Crystal  Space group  System  Theory  Remark  V/N [Å^3/atom]  measured
Li2TaNbO6  R3  biaxially strained by +3% in the (0001) plane  CHGNet 0.3.0 (machine-learned potential)  -  11  -
In2GaAl3N6  Cm  +1.2% [100] uniaxial strain  GGA-PBEsol  -  12  -
ordered W0.75Mo0.25  R-3m  -  PET-OMat-S (machine-learned potential)  -  16  -
ilmenite-type ZnSiO3  R-3  -  rigid-ion Morse (force field)  -  9  ZnSiO3 (C2/c): volume 11.05 Å³/atom (diffraction)
Ga2Al3P2As3  Imm2  biaxially strained by -2% in the (100) plane  GGA-PBE  -  22  -
FeCoB  Ima2  -  MACE-MPA-0 (machine-learned potential)  -  9  -
Cu3Fe2Ni5  P4/mmm  -  GGA-PBE  -  11  -
LiLaPbP2  Pmmm  -  PET-MAD-S 1.6 (machine-learned potential)  -  22  -
MgTiO3  P4mm  10 GPa  rigid-ion Morse (force field)  doubtful: it relaxed to a cell whose proportions differ from the given one's by over 8%  11  MgTiO3 (R-3) at ambient pressure: volume 10.25 Å³/atom (diffraction)
InGa3P2As2  Pmm2  biaxially strained by +0.5% in the (001) plane  GGA-PBEsol  -  23  -
Hf2V2Si3Ge  Pm  biaxially strained by +0.8% in the (001) plane  GGA-PBE  -  16  -
ordered InAs0.75P0.25  P-43m  +0.75% [001] uniaxial strain  GGA-PBEsol  -  28  -